SevenNet-l3i5 (machine-learned potential) gives Cd4HgSeTe4 (R3m, rhombohedral) (biaxially strained by +1.5% in the (0001) plane) a mean atomic volume of 35.8 Å³ per atom.
rVV10 gives Zr2TiS2Se4 (P3m1) (remark: without LO-TO splitting) a highest Γ-point phonon frequency of 311 1/cm.
DFT (PBEsol) gives B7P2As3Sb2 (R3m, rhombohedral) (biaxially strained by +2.4% in the (11-20) plane) a mean atomic volume of 14.7 Å³ per atom.
DFT (PBEsol) gives Bi2Sr2O7 (Imma, orthorhombic) (-2.4% axial strain in the [001] direction) a calculated minimum direct band gap of 0.635 eV.
rVV10 gives SO2 (Aea2, orthorhombic) (at 2 GPa) a calculated band gap Eg of 2.11 eV.
DFT-LDA gives Cu2B2STe3 (C2) a formation enthalpy of 0.03 eV/atom.
PBEsol+D3 predicts that TlNa2KCl4 (P2/m, monoclinic) has a mean atomic volume of 26.0 Å³ per atom.
rVV10 predicts that SiSSe (C2/m) (-3% biaxial strain in the (001) plane) has a calculated minimum direct band gap of 2.055 eV.
r²SCAN+D4 predicts that BiSb3O8 (C2, monoclinic) has a mean clamped-ion dielectric constant of 4.889 and an orientationally averaged refractive index in the long-wavelength limit of 2.211.
WC gives Nb2MoIn9 (Fmmm) a density of states within about 0.4 eV of the Fermi energy of 0.471 states/eV per atom, a spin polarisation in the vicinity of the Fermi level of 14.60 % and a max. atomic spin moment ms of 0.484 Bohr magnetons.
DFT (r2SCAN) predicts that SnGa4Sb2Se (I-42m, tetragonal) (remark: without LO-TO splitting) has a highest Γ-point phonon frequency of 234 1/cm.
DFT (PBEsol) predicts that ZrHfPb2O6 (P1, triclinic) (at 6 GPa) has a dilatation ΔV/V of -4.794 %.
DFT (PBEsol) gives AlRu7 (P-6m2, hexagonal) a 300 K lattice-scattering resistivity in the basal plane of 9.528 μΩ cm, a phonon-limited electrical resistivity ρc at 300 K of 26.17 μΩ cm, an electron-phonon interaction constant lambda of 0.436 and an electron mean free path (EMFP) at 300 K of 7.345 nm.
N12 gives Zn3HgSe2Te2 (P3m1, trigonal) (+3% axial strain in the [11-20] direction) a strain-induced change in total energy of 3.487 meV atom⁻¹ and a uniaxial tensile stress (negative in compression) of 1.495 GPa.
DFT-LDA gives Pb2Cs2O3 (R-3m, rhombohedral) a stiffness matrix element C13 of 6.44 GPa, a stiffness matrix element C33 of 48.93 GPa, a stiffness matrix element C44 of 8.87 GPa, a Poisson's ratio (Voigt–Reuss–Hill average) of 0.251, a longitudinal sound velocity vl (polycrystalline) of 2.675 km s⁻¹ and a polycrystalline shear wave velocity of 1.543 km s⁻¹.
HSE06+D3(BJ) gives I2BrF (C2/m) a calculated band gap Eg of 1.89 eV.
DFT (PBEsol) predicts that ZnMgSr (P4/nmm, tetragonal) has a stiffness matrix element C33 of 41.15 GPa, a stiffness matrix element C44 of 20.75 GPa, an intraband plasma frequency ωp (isotropic average) of 4.686 eV, an intraband plasma energy for polarisation parallel to the basal plane of 5.437 eV, a c-axis Drude plasma frequency of 2.599 eV and a direction-averaged ρλ of 14.03 10⁻¹⁶ Ω m².
r²SCAN+D3(BJ) gives AuSbS3 (Cmc21, orthorhombic) (remark: doubtful) an effective mass of electrons of 0.71 m₀.
PET-OMat-S (machine-learned potential) predicts that GaAlAu4Mg2Ca2 (C222, orthorhombic) (biaxially strained by -1.5% in the (010) plane) (remark: without LO-TO splitting) has a highest Γ-point phonon frequency of 305 1/cm.
DFT (r2SCAN) gives SrIn4Bi2 (C2/m) (on the lattice of BaIn4Bi2) (remark: without LO-TO splitting) a highest Γ-point phonon frequency of 120 1/cm.
DFT (PBEsol) gives Zn3TiSc2 (Cmmm, orthorhombic) a longitudinal sound velocity vl (polycrystalline) of 5.382 km s⁻¹, a polycrystalline shear wave velocity of 2.948 km s⁻¹ and a Debye temperature derived from elastic moduli of 381.5 K.
TASK gives ScHBrI (R3m) a hole effective mass mh* harmonically averaged over directions of 0.933 m₀.
DFT-LDA predicts that Hg2Mg4Te3S3 (P1, triclinic) (remark: doubtful: it includes the strain energy of another functional's geometry) has a formation enthalpy of -0.86 eV/atom.
hybrid DFT (HSE06) predicts that Ni2TaZr3 (Fmm2, orthorhombic) has a density of states within about 0.2 eV of the Fermi energy of 0.577 states/eV per atom.
SCAN+rVV10 gives CoTa2P (Amm2, orthorhombic) a calculated band gap Eg of 0.00 eV.
revM11 predicts that Zn2CdO3 (Cmc21, orthorhombic) has a calculated band gap Eg of 7.65 eV.
rev-vdW-DF2 gives K2PbBr4 (C2/m) (remark: doubtful: it relaxed to a cell whose proportions differ from the given one's by over 8%) a bulk modulus B0 of 13 GPa.
When unstrained HgS (F-43m) is measured, the volume is 25.05 Å³/atom (diffraction). DFT (r2SCAN) gives beta-HgS (F-43m, cubic) (+1% axial strain in the [001] direction) a mean atomic volume of 26.1 Å³ per atom.
DFT-LDA predicts that GaSeI (P21/m, monoclinic) has a mean atomic volume of 30.0 Å³ per atom.
MACE-MPA-0 (machine-learned potential) gives Lu2NBi (P4/nmm, tetragonal) a formation enthalpy of -1.30 eV/atom.
HSE06+D3(BJ) gives Ta4C2Se2TeS (Cm, monoclinic) a density of states within about 0.4 eV of the Fermi energy of 0.155 states/eV per atom and a ΔE_mix vs. P3m1 Ta2CSeTe and P3m1 Ta2CSeS of 5.805 meV atom⁻¹.
DFT (PBEsol) predicts that V3Ti (P4/mmm, tetragonal) (same cell size and shape as TiNb3) has a net spin moment of 0.40 μB/atom.